CdRu2Y3 (space group No. 123), keeping the Y3Ru2In lattice; PBEsol; average distance from each atom to its closest neighbor 2.956 angstrom; ⟨d⟩ from the Cd site to its 14 NNs 3.350 angstrom
InCu (space group P63/mmc); r²SCAN (remark: without LO-TO splitting); top zone-centre optical mode 246 1/cm
Ge3Se4O2 (space group No. 1); evGW0@PBEsol; calculated minimum vertical band gap 2.761 eV
Al2GaInN4 (space group No. 166), -1% (0001) biaxial strain; LDA (VWN); calculated minimum vertical band gap 2.489 eV
WRb3O3F3 (space group No. 146); PBEsol (remark: without LO-TO splitting); top zone-centre optical mode 899 1/cm
AlB2N3 (space group No. 156), +2% (11-20) biaxial strain, out-of-plane dimension fixed; GW (G₀W₀@r2SCAN); calculated minimum vertical band gap 5.956 eV
Mg5S4Te (space group No. 119), +2% (001) biaxial strain, out-of-plane dimension fixed; PBEsol (remark: without LO-TO splitting); top zone-centre optical mode 360 1/cm
GaSbO4 (space group No. 13); r²SCAN; static dielectric constant 12.4
Na3TeF (space group No. 221), -1.6% (001) biaxial strain; PBEsol; lowest zone-centre optic mode frequency (negative when imaginary) 110.3 1/cm
Hf3S2SeTe3 (space group R3); r2SCAN+D3(BJ) (remark: without LO-TO splitting); top zone-centre optical mode 279 1/cm
IrLiRb2Br6 (space group No. 164); TM; calculated minimum vertical band gap 1.732 eV
In5P4Sb (space group No. 119); HISS; calculated minimum vertical band gap 1.027 eV
Cu2LaSrAs2 (space group No. 164); PBEsol; DOS near E_F (about ±0.2 eV) 0.348 states/eV per atom; Hill-averaged shear modulus G_H 50.18 GPa; Young's modulus (Voigt–Reuss–Hill average) 124.0 GPa; elastic tensor component C11 169.6 GPa; elastic tensor component C12 52.32 GPa; elastic tensor component C13 41.63 GPa
NaBeAs (space group P63/mmc); r²SCAN; mean atomic volume 18.7 Å³ per atom; vs observed: volume = 18.85 Å³/atom (diffraction)
LiCuC2 (space group P4/mmm); PBEsol; formation enthalpy 0.40 eV atom⁻¹
AuLaO2 (space group No. 166); r²SCAN; static dielectric constant 12.9